DFT results

orthorhombic TiVCr$_{2}$N$_{4}$ [Pmmm] (under an applied pressure of 4 GPa) was studied in r2SCAN, where its average DOS within approximately ±0.2 eV of the Fermi level equals 0.559 states/eV per atom, its degree of spin polarisation around E$_{F}$ equals 54.10 % and its maximum atom-resolved spin moment equals 2.764 Bohr magnetons.
NiMo2Si2 [C2/m] (+2% uniaxial strain along [001], other dimensions held) was studied in PBEsol, where its calculated energy band gap equals 0.0 eV.
Within LDA, ScGaO3 [P63/mmc] (on the lattice of ScInO3) is found to have a calculated energy band gap of 1.5 eV.
orthorhombic KHg$_{2}$F$_{5}$ [Immm] was studied in PBEsol, where its electron effective mass equals 0.42 m_e.
A sheet of Sb2Se3 was studied in HSE06@PBE, where its EA equals 4.1 eV.
rhombohedral Ti$_{3}$Co$_{4}$Ag [R$\bar{3}$m] was studied in PBEsol (remark: without LO-TO splitting), where its highest Γ-point phonon frequency equals 303 1/cm.
Within PET-MAD-S 1.6+D3(BJ) (machine-learned potential), La2GeCl2 [R-3m] (+2.4% biaxial strain in the (0001) plane) is found to have an average volume per atom of 31 Å3/atom.
Within PBEsol, Ba2PdO3 [Immm] (on the lattice of Sr2PdO3) is found to have an average DOS within approximately ±0.2 eV of the Fermi level of 0.135 states/eV per atom.
hexagonal BaAu$_{2}$ [P6/mmm] was studied in r2SCAN, where its average DOS within approximately ±0.2 eV of the Fermi level equals 0.297 states/eV per atom and its average Fermi velocity equals 7.083 10⁵ m/s.
orthorhombic CaCrF$_{5}$ [Immm] was studied in LDA+U, where its magnetization M equals 0.0 μ_B/atom.
Within MACE-MPA-0 (machine-learned potential), gamma-PbGe$_{4}$O$_{9}$ is found to have an average volume per atom of 13 Å3/atom. As measured, it has a volume of 12.59 Å³/atom (diffraction).
orthorhombic NaAgTe [Cmme] was studied in LDA (remark: doubtful: it includes the strain energy of another functional's geometry), where its ΔE$_{f}$ equals -0.3 eV per atom.